DFT results

r²SCAN gives orthorhombic WRu6Al5 (space group Cmmm) a bulk modulus of 241 GPa.
r²SCAN predicts that SrIrO3 (space group Cmcm) has a bulk modulus of 173 GPa. In the lab, SrIrO3 (Pnma) shows a bulk modulus of 187.1 GPa.
r²SCAN predicts that orthorhombic Sc2Ir5Sn (space group Pbam) has a bulk modulus of 228 GPa.
r²SCAN gives monoclinic CaPt2InSn (space group P21/m) a bulk modulus of 99 GPa.
r²SCAN gives monoclinic KAu(IO3)4 (space group C2) a bulk modulus of 22 GPa.
r²SCAN gives rhombohedral Mg3Rh2Ga2 (space group R-3m) a bulk modulus of 92 GPa.
r2SCAN+U gives rhombohedral MgAl4VO8 (space group R3m) a bulk modulus of 201 GPa.
r²SCAN gives hexagonal SrAgGa (space group P-6m2) a bulk modulus of 44 GPa.